Simulation summary

At the r²SCAN level, the (20-21) surface of MnCo6As4 (P-6m2) shows a surface energy of 1.22 J/m2.

At the HSE level, Hf$_8$O$_{15}$ (#44) shows a calculated band gap of 2.34 eV.

At the r²SCAN level, Ca$_3$Mg$_2$Al$_4$Si$_4$As$_2$ (#12) shows a bulk modulus of 61 GPa.

According to r²SCAN, La$_6$Mg$_3$W$_4$N$_{16}$ (#220) has a density of 6.90 g/cm³, an energy above competing phases of 90 meV/atom and a cohesive energy of 5.96 eV/atom.

At the HSE level, Ru$_8$Ga$_4$Sn$_9$ (#15) shows a calculated least direct gap of 0.32 eV.

At the r²SCAN level, Se$_6$S$_2$ (#70) shows a magnetic moment of 0.00 μB/atom.

As measured, InI (Cmcm) has a volume of 37.35 Å³/atom (diffraction). According to r2SCAN+rVV10, InI (#225) has a volume of 40.7 Å³/atom.

At the r2SCAN, Reuss's bound at 300 K level, VCrAl2 (Fm-3m) shows a Reuss bulk modulus at 300 K by r2SCAN of 108.5 GPa.

At the r²SCAN level, Ca2Ir2O7 (Fd-3m) shows a density of 7.24 g/cm³, an energy above competing phases of -13 meV/atom, a cohesive energy of 5.28 eV/atom and a states at Fermi level of 0.44 per eV per atom.

According to HSE, Zn$_8$Bi$_3$Sb$_{13}$ (#1) has a calculated band gap of 1.20 eV.

At the r2SCAN+U level, Pt$_2$TiO$_6$ (#150) (temperature: 300) shows a lattice thermal conductivity along c at 300 K by the Boltzmann equation in r2SCAN+U of 33.35 W/(m K).

At the r2SCAN with the coupling to phonons level, HoRuB$_2$ (#62) shows a Sommerfeld coefficient γ in r2SCAN of 14.14 mJ/(mol K²).

Measurements on NbO2 (phase not stated) find a bulk modulus of 236 GPa (298 K, adiabatic). According to r²SCAN, NbO$_2$ (#141) has a bulk modulus of 201 GPa.

At the r2SCANh level, LaTiTaO$_6$ (#149) shows a volume of 13.5 Å³/atom.

According to r²SCAN, GaMoO$_2$ (#13) has a largest atomic moment of 0.43 μB, a magnetisation of 0.00 T and a size of the spin polarisation at Fermi level of 0.00 %.

According to r²SCAN, the (210) surface of Mg4GeP4 (P-43m) has an ionization potential of 4.86 eV.

At the r²SCAN level, MnPd$_7$ (#225) shows a volume of 14.9 Å³/atom.

According to r2SCAN with the gap of HSE06, with independent particles, CdZn$_2$TeIBr$_3$ (#20) has a film's extinction coefficient k at 193 nm of 1.18 and a film's refractive index n at 193 nm of 2.30.

At the r²SCAN level, Sc2W3O12 (P213) shows a shear modulus of 25 GPa and a Young's modulus of 63 GPa.

As measured, MgO (Fm-3m) has a thermal conductivity of 37.7 W/(m K) (298 K). According to GGA-PBEsol, MgO (Fm-3m) (temperature: 300) has a lattice thermal conductivity in its best direction at 300 K by the Boltzmann equation in PBEsol of 53.64 W/(m K), a mean lattice thermal conductivity with one isotope of each element at 300 K by the Boltzmann equation in PBEsol of 60.82 W/(m K), a share of the heat-carrying phonons' scattering that is by four-phonon collisions at 300 K by the Boltzmann equation in PBEsol of 11.5 %, a free path beyond which half of the heat is carried at 300 K by the Boltzmann equation in PBEsol of 38.0 nm, a lattice thermal conductivity along a at 300 K by the Boltzmann equation in PBEsol of 53.64 W/(m K) and a lattice thermal conductivity along b at 300 K by the Boltzmann equation in PBEsol of 53.64 W/(m K).

At the r2SCAN, harmonic level, Ta$_4$ReSi$_3$ (#140) shows a lowest optical phonon at Γ (negative if imaginary) by r2SCAN of -37 cm⁻¹, a highest phonon at Γ without the LO shift by r2SCAN of 481 cm⁻¹, a lowest phonon among the waves that double the cell (negative if imaginary) by r2SCAN of -68 cm⁻¹, a most imaginary phonon (negative, or 0 if there is none) by r2SCAN of -68 cm⁻¹ and a top of the phonon spectrum by r2SCAN of 481 cm⁻¹.

At the r²SCAN level, Zr$_5$NbN$_6$ (#164) (NM calculation) shows a formation energy of -1.80 eV/atom.

At the r²SCAN level, SnTaS$_2$ (#194) shows a formation energy of -0.94 eV/atom.

At the r2SCAN, for one domain at 0 K level, Al4Si3N8 (P3m1) shows a size of the longitudinal piezoelectric coefficient d along c of 3.4 pC/N.